Calculated properties

Ni2Pd2SiGe3 (Pm, No. 6) ((001) in-plane biaxial strain of -1%) was studied in GGA-PBE, where its computed band gap E_g equals 0.0 eV. Ga4NiPdLa2 (Amm2, No. 38) (under uniaxial strain of -0.5% in the [010] direction) was studied in GGA-PBEsol, where its mean atomic volume equals 20 Å^3/atom. NiPd3 (Pm-3m) was studied in EAM (force field) (remark: without LO-TO splitting), where its top zone-centre optical mode equals 228 cm⁻¹. orthorhombic CoMnSi was studied in GGA-PBE, where its lattice parameter along the a axis equals 5.720 angstrom, its cell length b equals 3.649 angstrom and its lattice constant c equals 6.853 angstrom. As measured, it has a = 5.857, b = 3.688, c = 6.856 Å (diffraction, on the paper's own axes). Within GGA-PBEsol, TiSiO4 (Cmmm, No. 65) ((001)-plane biaxial strain: +1.5%, cell clamped out of plane) is found to have a lowest q = 0 optical phonon frequency ν_opt (minus sign if imaginary) of -55.72 cm⁻¹. hexagonal GeO2 was studied in GGA-PBE, where its mean atomic volume equals 14 Å^3/atom. As measured, GeO2 (P3221) has a volume of 13.54 Å³/atom (298 K, diffraction). Within GGA-PBEsol, SnCd2O4 (Pbam, No. 55) is found to have a computed min. direct gap of 0.317 eV. MnP-type NiSi ((001) in-plane biaxial strain of +0.8%) was studied in GFN1-xTB (tight binding) (remark: doubtful: it relaxed to a cell whose proportions differ from the given one's by over 8%), where its E_strain equals 0.653 meV per atom and its direction-averaged in-plane stress σ_ip (positive for tension) equals 0.966 GPa. Ti2SrBaO6 (P4/mmm, No. 123) was studied in r²SCAN, where its computed band gap E_g equals 2.2 eV. In experiments on Ba0.5Sr0.5TiO3 (alloy, Pm-3m), the optical gap is 3.2 eV (film, spin-coated at 8000 rpm on Si(100), annealed 850 C, reflectance Tauc plot). CoMnLa (Imma, No. 74) ((001) in-plane biaxial strain of -3%) was studied in GGA-PBE, where its DOS near E_F (about ±0.2 eV) equals 0.926 states/eV per atom, its spin polarisation near the Fermi level equals -14.36 %, its maximum local spin moment equals 2.735 μB, its E_strain equals 9.065 meV per atom and its direction-averaged in-plane stress σ_ip (positive for tension) equals -2.700 GPa. A 2D form of MoS2 (+2.4% in-plane biaxial strain) was studied in non-SCC DFTB+LJ (tight binding) (remark: without LO-TO splitting), where its top zone-centre optical mode equals 705 cm⁻¹. Within r²SCAN, PbSiO3 (Pm-3m) is found to have a computed band gap E_g of 2.2 eV. Within LDA, Sb2WO6 (Aea2, No. 41) is found to have a computed min. direct gap of 1.149 eV. When Sb2WO6 (P-1) is measured, the band gap is 2.38 eV (nanostructure, UV-vis absorption edge of a suspension). Within GGA-PBEsol, AlB3N4 (P3m1, No. 156) ((11-20) in-plane biaxial strain of +2%) is found to have a harmonic mean of the directional hole effective masses of 0.919 mₑ. Within GGA-PBEsol, A-type Y2O3 (P-3m1) is found to have a computed min. direct gap of 4.509 eV. Measurements on Y2O3 (cubic, Ia-3) find a band gap of 5.6 eV. Within GGA-PBE, NbVMoSi6 (P2) is found to have a mean atomic volume of 14 Å^3/atom. Within r²SCAN, Zr2LaKO6 (I-42m, No. 121) ((001) in-plane biaxial strain of -2.4%) is found to have a lattice parameter along the a axis of 5.608 angstrom, a lattice constant c of 8.564 angstrom, a mass density of 5.627 g/cm³, a mean nearest-neighbor separation of 2.184 angstrom, a shortest bond length from K to its first coordination sphere of 2.774 angstrom and a first-shell K bond distance (max.) of 3.528 angstrom. ZrSi2N4 (I-42d, No. 122) was studied in GGA-PBE (remark: doubtful), where its computed min. direct gap equals 3.195 eV. Within WC, L10 FeNi (P4/mmm, No. 123) (+1.5% [001] uniaxial strain, lateral dimensions fixed) is found to have a DOS near E_F (about ±0.2 eV) of 0.660 states/eV per atom, a mean carrier speed at the Fermi energy of 4.552 10⁵ m/s, a spin polarisation near the Fermi level of -40.58 % and a maximum local spin moment of 2.625 μB. In experiments on unstrained Fe0.5Ni0.5 (alloy, Fm-3m), the ordered moment is 2.6 μB (for Fe, neutron diffraction and magnetometry). SnSi6C7 (R3m, No. 160) (external pressure of 2 GPa) was studied in GGA-PBEsol, where its conduction-band effective mass equals 0.41 mₑ. Cs3BrI2 (I4/mmm, No. 139) ((001) in-plane biaxial strain of -2.25%) was studied in r²SCAN, where its mean atomic volume equals 54 Å^3/atom. PbZrO3 (Amm2) was studied in r²SCAN, where its mean atomic volume equals 15 Å^3/atom. When PbZrO3 (Amm2) is measured, the volume is 14.36 Å³/atom (diffraction). MoO3 (Cmcm) (+3% biaxial strain in the (010) plane, other dimensions held) was studied in rev-vdW-DF2, where its mean nearest-neighbor separation equals 1.824 angstrom, its shortest bond length from Mo to its first coordination sphere equals 1.678 angstrom and its first-shell Mo bond distance (max.) equals 1.678 angstrom. Within GGA-PBEsol, Zn2GaAl3O8 (R-3m) is found to have a static dielectric constant of 9. Within GGA-PBEsol, Ti3PtSi4 (Pm) (-1.6% biaxial strain in the (001) plane) is found to have a first-shell Si bond distance (max.) of 2.842 angstrom and a strain component in the direction normal to (001) of 2.392 %. β-Si3N4 (P63/m, No. 176) was studied in PET-OMAD-S (machine-learned potential), where its mean atomic volume equals 10 Å^3/atom. When Si3N4 (P63/m) is measured, the volume is 10.39 Å³/atom (200 K, diffraction). Within GGA-PBE, rock-salt TiN (Fm-3m) (+0.8% uniaxial strain along [111]) is found to have a DOS near E_F (about ±0.2 eV) of 0.429 states/eV per atom, a mean carrier speed at the Fermi energy of 6.944 10⁵ m/s, an E_strain of 0.742 meV per atom and a uniaxial tensile stress (negative in compression) of 3.367 GPa. Within PET-OMAD-S (machine-learned potential), Zn2SSe (P-4m2) is found to have a K_0 of 69 GPa. Within MACE-MPA-0 (machine-learned potential), Al6MgAuHf4 (C2/m, No. 12) is found to have a mean atomic volume of 18 Å^3/atom. Within MACE-MPA-0 (machine-learned potential), La3Au3As4 (I-43d) is found to have a Voigt–Reuss–Hill shear modulus of 24.42 GPa, an E_VRH of 65.81 GPa, an elastic modulus C11 of 107.5 GPa, an elastic modulus C12 of 54.11 GPa, an elastic modulus C44 of 23.02 GPa and a Poisson's ratio (Hill) of 0.347. Al4CuRh (I422, No. 97) was studied in LDA (VWN), where its DOS near E_F (about ±0.2 eV) equals 0.408 states/eV per atom. Within MACE-MPA-0 (machine-learned potential), CsGeCl3 (R3m, No. 160) is found to have a mean atomic volume of 35 Å^3/atom.